First-principles data

- Pb2HgSnTeSe3 in Pm, at 3 GPa: DFT-HSE06 density of states N(E) averaged over approximately EF ± 0.2 eV 0.068 states/eV per atom
- Cs2SiF6 in Fm-3m, on the lattice of Cs2GeF6: G0W0+BSE lowest direct exciton binding energy 1.687 eV, n_BSE(589 nm) 1.420; vs measured: unstrained Cs2SiF6 (Fm-3m): refractive index = 1.38 (at 589.3 nm)
- Co3Al4 in I4/mmm, -0.75% biaxial strain in the (001) plane: MEAM (force field) (remark: doubtful: it relaxed to a cell whose proportions differ from the given one's by over 8%) E_strain 1.008 meV per atom, mean biaxial stress (tension positive) -1.721 GPa
- In4P2BiSb in Pmm2, orthorhombic: DFT-r2SCAN d_max from Bi to its first coordination shell 2.857 Å
- Sn4SO7 in R3, rhombohedral: DFT-r2SCAN average electron effective mass 0.13 m₀
- RuPd3Ge4 in Pm, +1% biaxial strain in the (001) plane: DFT-r2SCAN volume 15.9 Å³ per atom
- AgCu2 in C2/m, monoclinic: DFT-PBEsol density of states N(E) averaged over approximately EF ± 0.2 eV 0.294 states/eV per atom, ΔE (vs. P63/mmc phase) -111.4 meV per atom
- zirconium monotelluride in F-43m, cubic: DFT-r2SCAN computed band gap 0.00 eV
- Sn2LaKO6 in P4/mmm, tetragonal: DFT-r2SCAN ΔHf -2.41 eV per atom
- molybdenum ditelluride in P-6m2, hexagonal, under 2 GPa pressure: evGW0@PBEsol strong optical absorption onset E_onset at 10 μm⁻¹ 1.687 eV, reflectivity R(λ = 589 nm) 46.68 %, optical constant k at λ = 589 nm 1.473, 193 nm refractive index 1.202, optical constant k at λ = 193 nm 2.042; vs measured: MoTe2 (2H, P63/mmc) at ambient pressure: refractive index = 4.84 (at 1550 nm, in the basal plane, spectroscopic ellipsometry)
- MoSeTe in Pm, -1.5% biaxial strain in the (001) plane: rev-vdW-DF2 density of states N(E) averaged over approximately EF ± 0.4 eV 0.321 states/eV per atom, E_strain 5.038 meV per atom, mean biaxial stress (tension positive) -2.381 GPa
- WTiO5 in Pmc21, orthorhombic, uniaxially strained by -0.75% along [100]: DFT-PBEsol average electron effective mass 0.99 m₀
- Cu2Sr2SiGe3 in Amm2, orthorhombic: DFT-PBEsol (remark: without LO-TO splitting) highest phonon wavenumber at q = 0 (without LO–TO splitting) 354 cm-1
- Al8Cr in I4/mmm, tetragonal: DFT (LDA) net magnetic moment μ 0.21 μ_B/atom
- Zr2Lu2S7 in Fd-3m, cubic: SevenNet-0 (machine-learned potential) volume 22.8 Å³ per atom
- Mo2VZrN4 in P2/m, monoclinic, P2/m ordered phase, 44% dissimilar pairs: PBEsol+DMFT largest paramagnetic-state d-shell local moment at long times 0.441 Bohr magnetons, highest instantaneous on-site magnetic moment of the d electrons 1.783 Bohr magnetons, ratio of the quasiparticle effective mass to the band mass 1.343